tetragonal NaCuC2 (P4/mmm, No. 123) was studied in DFT (PBEsol), where its volume equals 17 Å³ per atom.
Within MACE-MPA-0 (machine-learned potential), gamma′-Ni3Ga (remark: without LO-TO splitting) is found to have a top optical phonon of 252 cm⁻¹.
Within DFT-LDA, monoclinic NbCdCl4 (C2/m, No. 12) is found to have a volume of 23 Å³ per atom.
Within r2SCAN+rVV10, rhombohedral Pb4ZnS4Se (R3m, No. 160) is found to have a hole mass (harmonic mean over directions) of 0.720 m_e.
Within PBEsol+D3, tetragonal Si2CGe (I-42d, No. 122) (remark: doubtful: it includes the strain energy of another functional's geometry) is found to have an energy of formation of 0.1 eV per atom.
ScZrP (P4/nmm) was studied in DFT (PBEsol), where its energy of formation equals -1.1 eV per atom.
When Au (Fm-3m) is measured, the volume is 16.88 Å³/atom (293 K, diffraction). cubic Au (Fm-3m, No. 225) was studied in SCAN+rVV10, where its volume equals 17 Å³ per atom.
Within rev-vdW-DF2, SiC (P-6m2) (-0.5% uniaxial strain along [11-20]) is found to have an energy relative to the unstrained cell of 0.510 meV/atom and a uniaxial stress, positive in tension of -2.343 GPa.
Within RPA@r2SCAN, VTaNbIr (F-43m) is found to have an energy of formation of -0.4 eV per atom.
tetragonal CsSrH2F (P4/mmm, No. 123) ((001) biaxial strain, ε = +3%) was studied in DFT (PBEsol), where its energy relative to the unstrained cell equals 5.160 meV/atom and its mean in-plane stress, positive in tension equals 1.348 GPa.
Cs2NaAsBr6 (Fm-3m) was studied in sX-LDA, where its calculated smallest direct gap equals 3.082 eV.
Within SevenNet-0 (machine-learned potential), CaNi2P4 (I4/mmm) (remark: without LO-TO splitting) is found to have a top optical phonon of 472 cm⁻¹.
Within r2SCAN meta-GGA, Hf2RuPd (P4/mmm) is found to have a volume of 17 Å³ per atom.
tetragonal ZrNbGe2Sb2 (P4mm, No. 99) ((001) biaxial strain, ε = -2%) was studied in HSE06 hybrid DFT, where its density of states within about 0.2 eV of the Fermi level equals 0.211 states/eV per atom, its energy relative to the unstrained cell equals 13.24 meV/atom and its mean in-plane stress, positive in tension equals -5.511 GPa.
Experiment gives unstrained VO2 (monoclinic M1, P21/c) a band gap of 0.7 eV (approximate, insulating phase below 68 C). paramontroseite VO2 ((001) biaxial strain, ε = +1%) was studied in optPBE-vdW, where its calculated band gap equals 0.0 eV.
Sn2SeTe (R-3m) was studied in DFT-LDA, where its volume equals 28 Å³ per atom.
Within DFT (PBEsol), hexagonal Mo2AuC (P63/mmc, No. 194) is found to have a volume of 14 Å³ per atom.
In experiments on unstrained GeSe (Pnma), the band gap is 1.0 eV (single crystal, optical absorption). Within r2SCAN+rVV10, rhombohedral GeSe (R-3m, No. 166) (in the unit cell of GeTe) is found to have a calculated band gap of 0.4 eV.
Within MACE-MPA-0 (machine-learned potential), rhombohedral SrNiLiGa (R3m, No. 160) is found to have a volume of 22 Å³ per atom.
Within HSE06 hybrid DFT, delta′-NbN (-1.6% uniaxial strain parallel to [0001]) (remark: without LO-TO splitting) is found to have a top optical phonon of 710 cm⁻¹.
tetragonal NdIrSi3 (I4mm, No. 107) (in the unit cell of NdCoSi3) was studied in r2SCAN meta-GGA, where its density of states within about 0.2 eV of the Fermi level equals 0.304 states/eV per atom, its spin polarisation near the Fermi level equals 13.73 % and its largest spin moment on one atom equals 3.082 μB.
trigonal GaAl3N3Sb (P3m1, No. 156) was studied in HISS+SOC, where its density of states within about 0.2 eV of the Fermi level equals 0.086 states/eV per atom.
orthorhombic ordered Mg0.2Hg0.8Se0.2Te0.8 (Imm2, No. 44) (under 2 GPa pressure) was studied in HSE06 hybrid DFT, where its calculated smallest direct gap equals 0.448 eV.
Within DFT (PBEsol), tetragonal FeNi4 (I4/m, No. 87) is found to have a bulk modulus of 224 GPa.
When unstrained SiP (Cmc21) is measured, the band gap is 1.71 eV. rhombohedral SiP (R3m, No. 160) (in the unit cell of GeP) was studied in v2-sregTM, where its calculated smallest direct gap equals 1.834 eV.
monoclinic ordered BaTe0.6S0.2Se0.2 (Cm, No. 8) ([001]–[010] shear strain: +3.6%) was studied in HSE06 hybrid DFT (remark: without LO-TO splitting), where its top optical phonon equals 174 cm⁻¹.
Within vdW-DF2, trigonal ZrNbS3Te (P3m1, No. 156) is found to have a volume of 26 Å³ per atom.
cubic CdO (F-43m, No. 216) was studied in DFT (PBEsol), where its mean lattice thermal conductivity at 300 K equals 15.67 W/(m K) and its mean lattice thermal conductivity at 300 K with a single isotope of each element equals 16.28 W/(m K).
Ca3Mg2Cu2As4 (P-3m1) was studied in PBE0, where its calculated band gap equals 1.6 eV.
Within r2SCAN meta-GGA, trigonal Mg5ZnTe6 (P-31m, No. 162) (+2% strain along [0001], no Poisson relaxation) is found to have a calculated smallest direct gap of 0.376 eV.
LiBeP (P4/nmm) (+1.5% uniaxial strain along [001], other dimensions held) was studied in HSE06@PBE, where its calculated smallest direct gap equals 2.313 eV.
monoclinic CuSc2CrO6 (C2/m, No. 12) was studied in HSE06 hybrid DFT, where its net moment equals 0.3 μB per atom.